Calculated properties

| crystal | symmetry | case | expt. | method | remark | result |
|---|---|---|---|---|---|---|
| Nb2MoO8 | Cmm2 | at 5 GPa | - | r²SCAN | - | hole effective mass (harmonic mean over directions) 2.232 m₀ |
| MnFe3PtNi | Pmm2 | at 5 GPa | - | SOGGA | doubtful | magnetization M 0.93 μB/atom |
| Ga<sub>6</sub>InN<sub>3</sub>As<sub>4</sub> | R3m | - | - | r²SCAN | - | formation energy from the elements -0.21 eV/atom |
| PbPt<sub>5</sub>P | P4/mmm | (110) plane strained biaxially by +2.4% | - | GGA-PBEsol | - | volume per atom 16.7 Å³ per atom |
| 1T-HfSe<sub>2</sub> | - | under uniaxial strain of +4.5% in the [1-100] direction | unstrained HfSe2 (P-3m1): band gap = 1.1 eV | HSE06+D3 | - | computed bandgap 1.17 eV |
| Ti3V2Hf3 | Immm | at 12 GPa | - | PET-OMAD-S (machine-learned potential) | - | volume per atom 15.7 Å³ per atom |
| NbWHfC<sub>3</sub> | P3m1 | constrained to the TiWNbC<sub>3</sub> lattice | - | mBEEF | - | N(E) within ~0.2 eV of E<sub>F</sub> 0.314 states/eV per atom |
| YAgSi | P63/mmc | - | - | HSE | - | frequency of the lowest Γ-point optical mode (negative values denote imaginary frequencies) -110.0 cm^-1 |